DFT results

We ran PBE on the (110) face of CoFe₂Ni in #123 (6.2 Å film) (remark: doubtful) and found that its D(E) averaged from about 0.2 eV below to about 0.2 eV above EF is 0.871 states/eV per atom.
We ran PBE on the (100) face of β-gallium(III) oxide (6.1 Å film) and found that its computed bandgap is 2.07 eV. Experimentally, bulk Ga2O3 (β, C2/m) has an optical gap of 4.7 eV (single crystal, (100) face, UV transmission).
When the (001) face of rock-salt rubidium fluoride (17.2 Å film) is calculated with HSE06@PBE, the ionization potential is 7.44 eV.
When the (010) face of Al₄Cu in #71 (7.7 Å film) is calculated with PBEsol, the average distance from each atom to its closest neighbor is 2.652 Å, the film thickness t from the outermost nuclear positions is 6.138 Å and the shortest interatomic distance d_min is 2.523 Å.
We ran AM05 on Pb on the In site in Heusler Au₂InLu (1 in 8) (remark: doubtful: it includes the strain energy of another functional's geometry) and found that its ΔE_sub is 0.72 eV.
When pyrite-type zinc diselenide in #205 is calculated with PBE+D3(BJ), the computed lowest direct bandgap is 0.877 eV.
We ran PBE on CoCuNi₅Pt in #24 and found that its ΔHf is -0.01 eV/atom.
We ran LDA on Mo2Ni3P in P63/mmc and found that its D(E) averaged from about 0.4 eV below to about 0.4 eV above EF is 0.849 states/eV per atom.
When Mg₄N₈Si₃Sn in #156 is calculated with r2SCAN, the excess enthalpy over a mechanical mixture of P3m1 MgSiN₂ and P3m1 MgSnN₂ is -3.755 meV atom⁻¹.
We ran r2SCAN on a neutral W-site vacancy in a sheet of WTe₂ (tungsten ditelluride) (36-atom cell) and found that its maximum site-projected spin moment is 0.104 μ_B.
When the (110) surface of MnAu4 in I4/m (13.7 Å film) is calculated with PET-OMat-S (machine-learned potential), the surface energy is 1.00 J/m².
We ran PBE on C₂SiTa in #160 and found that its D(E) averaged from about 0.2 eV below to about 0.2 eV above EF is 0.391 states/eV per atom and its mean Fermi velocity ⟨vF⟩ is 3.644 10⁵ m/s.
When the (110) surface of MnP-type NiSi in Pnma (4.2 Å film) is calculated with vdW-DF2 (remark: doubtful: it includes the strain energy of another functional's geometry), the surface energy is 1.36 J/m².
We ran LDA on Ge substituting for Si in alpha-cristobalite SiO2 in P41212 (1 in 8) (remark: doubtful: it includes the strain energy of another functional's geometry) and found that its ΔE_sub is 4.06 eV.
When an ultrathin sheet of AlInSeTe is calculated with PBEsol, the ΔHf is -0.42 eV/atom.
When HfO₄Sn in #141 is calculated with PBEsol, the computed widest band gap in the vicinity of the Fermi level is 2.462 eV and the computed ε(lowest unoccupied) − ε(highest occupied) is 2.462 eV.
We ran PBE on N on the O site (site 1 of 4) in BaSrTi₂O₆ (BST50) in #38 (1 in 18) (remark: doubtful: it includes the strain energy of another functional's geometry) and found that its ΔE_sub is 4.87 eV.
When the (001) face of karrooite (magnesium dititanate) (10.1 Å film) is calculated with PBE, the computed lowest direct bandgap is 2.549 eV. In the lab, bulk MgTi2O5 (pseudobrookite, Cmcm) shows a band gap of 3.4 eV.
When a neutral In-site vacancy in AlInMgO₄ in #74 (28-atom cell, from the pure elements) is calculated with PBEsol, the ΔEf is 8.08 eV.
When Ag on the Be site in BeLa₃PS₄ in #215 (1 in 4) is calculated with PBEsol, the ΔE_sub is 2.68 eV.
We ran r2SCAN on a neutral Al-on-In antisite defect in AlIn₂N₅Sc₂ in #12 (30-atom cell, from the pure elements) and found that its ΔEf is -2.48 eV.
We ran PET-OMAD-S (machine-learned potential) on Al4P2S3 in P-6m2 and found that its modulus of rigidity (Hill average) is 22.71 GPa, its Hill Young's modulus EH is 62.56 GPa, its second-order elastic constant C11 is 166.0 GPa, its second-order elastic constant C12 is 84.90 GPa, its second-order elastic constant C13 is 31.29 GPa and its second-order elastic constant C33 is 148.8 GPa.
We ran MACE-MPA-0 (machine-learned potential) on MgNa₂S₂ in #115 and found that its atomic volume is 25.7 Å³/atom.
When As on the Ge site (site 2 of 6) in ordered Sn₀.₂₅Si₀.₂₅Ge₀.₅ in #6 (16.7% As) is calculated with PBE, the lattice constant a is 7.320 Å, the unit-cell edge length b is 4.237 Å, the c-axis length is 10.09 Å, the average distance from the dopant site to its 4 nearest neighbors is 2.581 Å and the relative change in volume per atom is 1.099 %.
We ran PBE on a neutral V vacancy in VTaC2 in P4/mmm (32-atom cell, from the pure elements) and found that its ΔEf is 3.91 eV.
We ran PBEsol on a neutral Al vacancy in Sc2GaAlO6 in R3 (40-atom cell, from the pure elements) and found that its ΔEf is 12.56 eV.
When the (11-20) face of ordered InP₀.₅As₀.₅ in #160 (4.3 Å film) is calculated with PBEsol+D3(BJ), the ionization potential is 5.30 eV.
We ran PBE on monoclinic AlGaO₃ and found that its ΔHf is -2.43 eV/atom.
We ran PBEsol on an ultrathin sheet of rhombohedral chromium tribromide (1 layer) and found that its EA is 4.71 eV.
We ran r2SCAN on Al₃Hf₂ in #43 and found that its lattice constant a is 9.479 Å, its unit-cell edge length b is 13.75 Å and its c-axis length is 5.494 Å. Experimentally, it has a = 9.529, b = 13.763, c = 5.522 Å (on the paper's own axes).
We ran r2SCAN on the (100) face of Al₄N₅Y in #12 (17.4 Å film) and found that its ionization potential is 5.47 eV.
When α-arsenic tritelluride is calculated with PBE, the lattice constant a is 14.86 Å, the unit-cell edge length b is 4.063 Å, the c-axis length is 10.09 Å, the theoretical density is 5.840 g cm⁻³, the average distance from each atom to its closest neighbor is 2.739 Å and the β (conventional cell) is 95.83 degrees. In experiments on it, a = 14.4 Å (300 K, on the paper's own axes) and the density is 6.25 g/cm³ (monoclinic).